Lattice constant c: calculated and measured

### Tb2CoGa8 (P4/mmm)
| source | value | notes |
|---|---|---|
| GGA-PBE | 11.16 Å | calculated |
| experiment | 11.043 Å | tetragonal Ho2CoGa8 type, powder XRD |
| experiment | 11.01 Å | Ho2CoGa8 type |

### CaC4O4 (I41/amd)
| source | value | notes |
|---|---|---|
| r²SCAN | 10.21 Å | calculated |
| HSE | 10.24 Å | calculated |
| experiment | 10.201 Å | SrADC type, tetragonal, 300 K, X-ray diffraction |

### Ta2B (I4/mcm)
| source | value | notes |
|---|---|---|
| r²SCAN | 4.868 Å | calculated |
| GGA-PBEsol | 4.85 Å | calculated |
| experiment | 4.86 Å | CuAl2 type (C16) |
| experiment | 4.864 Å | tetragonal |
| experiment | 4.867 Å | CuAl2 type |

### hexagonal P4O10 (R3c)
| source | value | notes |
|---|---|---|
| BEEF-vdW | 13.84 Å | calculated |
| r²SCAN | 13.55 Å | calculated |
| PBE0 | 13.86 Å | calculated |
| LDA | 13.22 Å | calculated |
| r2SCAN+rVV10 | 13.4 Å | calculated |
| experiment | 13.5 Å | diffraction |
| experiment | 13.3 Å | M-P2O5 (molecular lattice, P4O10 molecules), single crystal, X-ray diffraction |

### Cs3AuO (P63/mmc)
| source | value | notes |
|---|---|---|
| r²SCAN | 7.095 Å | calculated |
| experiment | 7.06 Å | X-ray diffraction |

### AuCl (I41/amd)
| source | value | notes |
|---|---|---|
| PBE+D3(BJ) | 8.512 Å | calculated |
| r²SCAN | 8.624 Å | calculated |
| GGA-PBEsol | 8.429 Å | calculated |
| HSE | 8.991 Å | calculated |
| experiment | 8.674 Å | single crystal |
| experiment | 8.694 Å | tetragonal |

### NaLuO2 (R-3m)
| source | value | notes |
|---|---|---|
| GGA-PBE | 16.71 Å | calculated |
| r²SCAN | 16.44 Å | calculated |
| HSE | 16.53 Å | calculated |
| experiment | 16.495 Å | - |
| experiment | 16.549 Å | powder XRD |

### KMnSb (P4/nmm)
| source | value | notes |
|---|---|---|
| GGA-PBEsol | 8.184 Å | calculated |
| experiment | 8.121 Å | diffraction |
| experiment | 8.147 Å | 295 K, neutron powder diffraction |

### LaAgBi2 (P4/nmm)
| source | value | notes |
|---|---|---|
| r²SCAN | 11.01 Å | calculated |
| experiment | 10.62 Å | tetragonal layered, CaMnBi2-type, powder X-ray diffraction |

### LaPt2Ge2 (I4/mmm)
| source | value | notes |
|---|---|---|
| GGA-PBEsol | 10.1 Å | calculated |
| r²SCAN | 10.03 Å | calculated |
| experiment | 9.923 Å | CeAl2Ga2 type |

### LaRhSi3 (I4mm)
| source | value | notes |
|---|---|---|
| GGA-PBE | 9.878 Å | calculated |
| r²SCAN | 9.863 Å | calculated |
| GGA-PBEsol | 9.795 Å | calculated |
| experiment | 9.829 Å | BaNiSn3 type, powder x-ray diffraction |

### C40 TaGe2
| source | value | notes |
|---|---|---|
| GGA-PBEsol | 6.73 Å | calculated |
| r²SCAN | 6.742 Å | calculated |
| experiment | 6.73 Å | diffraction |
| experiment | 6.737 Å | CrSi2 type |
| experiment | 6.74 Å | hexagonal |
| experiment | 6.751 Å | CrSi2 type |

### Chevrel phase CeMo6Se8
| source | value | notes |
|---|---|---|
| GGA-PBEsol | 11.86 Å | calculated |
| experiment | 11.98 Å | rhombohedral, hexagonal axes |

### U2OsAl3 (P63/mmc)
| source | value | notes |
|---|---|---|
| GGA-PBEsol | 8.868 Å | calculated |
| experiment | 8.482 Å | MgZn2 type |

### MnPt5As (P4/mmm)
| source | value | notes |
|---|---|---|
| GGA-PBEsol | 7.044 Å | calculated |
| experiment | 7.092 Å | tetragonal MgPt5As-type, 300 K, single crystal X-ray diffraction |

### ScCd3 (P63/mmc)
| source | value | notes |
|---|---|---|
| r²SCAN | 4.844 Å | calculated |
| GGA-PBEsol | 4.806 Å | calculated |
| GGA-PBE | 4.895 Å | calculated |
| experiment | 4.853 Å | diffraction |